silver manganese titanium sulfide AgMnTiS$_4$ in #74, +3% biaxial strain in the (001) plane; HSE06; net moment 0.00 μB/atom
intermetallic Ru$_4$Rh$_3$Co in #6, +1.6% biaxial strain in the (001) plane, other dimensions held; r2SCAN; net moment 0.32 μB/atom
intermetallic FeCoNi$_2$ in #25; PBEsol; net moment 1.36 μB/atom
niobium manganese telluride NbMn$_2$Te$_6$ in #12, -0.8% biaxial strain in the (010) plane; HSEsol; net moment 0.69 μB/atom
TaMnNi5Rh in Pmmm, +0.8% uniaxial strain along [010]; LDA; net moment 0.50 μB/atom
neptunium phosphide NpP in #187; LDA (VWN); net moment 1.90 μB/atom
Cu2MoCl6 in R-3; r2SCAN+rVV10; net moment 0.22 μB/atom
CrRhNi2 in F222, +1.2% biaxial strain in the (001) plane; LAK; net moment 0.31 μB/atom
intermetallic Fe$_7$V$_6$ in #166; r2SCAN (remark: doubtful); net moment 0.86 μB/atom
manganese ruthenium silicide MnRu$_5$Si$_4$ in #123; MS-B86bl (remark: not the ground state); net moment 0.36 μB/atom
intermetallic MnFeAu$_4$Pd$_3$ in #2, P-1 order with 100% unlike pairs; r2SCAN; net moment 0.90 μB/atom
Ni$_2$VPO$_7$ in #8, spins 120° spiral; PBEsol+U; net moment 0.00 μB/atom
intermetallic NbRhCo$_4$ in #216, spins parallel; MS-PBEl; net moment 1.06 μB/atom
intermetallic Ca$_4$Mn$_3$Zn in #25, at 4.5 GPa; BEEF-vdW; net moment 1.26 μB/atom
VPdTe4 in Cm; rev-vdW-DF2; net moment 0.13 μB/atom
rubidium cobalt fluoride Rb$_2$CoF$_4$ in #139, spins ferromagnetic; PBEsol; net moment 0.43 μB/atom
intermetallic Pt$_5$NiPd$_4$ in #123, on the lattice of Pt5NiCu4; LDA; net moment 0.00 μB/atom
Ca$_2$CrSbO$_6$ in #12, spins parallel; TM; net moment 0.30 μB/atom; vs experiment: Ca2CrSbO6 (P21/c): saturation moment per atom 0.236 μB (powder, 5 K, magnetometry)
La2MnPd3P4 in P-4m2; SCAN+rVV10 (remark: not the ground state); net moment 0.42 μB/atom
WPt2Co in Cmcm, on the lattice of WRh2Co; HSE06; net moment 0.59 μB/atom
intermetallic UPtIn in #189; MS0; net moment 0.80 μB/atom; vs experiment: saturation moment per atom 0.0833 μB (Fe2P type, polycrystal, 4.2 K, spontaneous moment)
hafnium tantalum vanadium oxide HfTaV$_2$O$_6$ in #146; v2-sregTM; net moment 0.10 μB/atom
intermetallic MnFe$_4$Co$_2$Pd in #139; r2SCAN; net moment 2.40 μB/atom
CoPd3 in R-3m, at 10 GPa; PBEsol; net moment 0.72 μB/atom; vs experiment: CoPd3 (phase not stated) at ambient pressure: saturation moment per atom 0.84 μB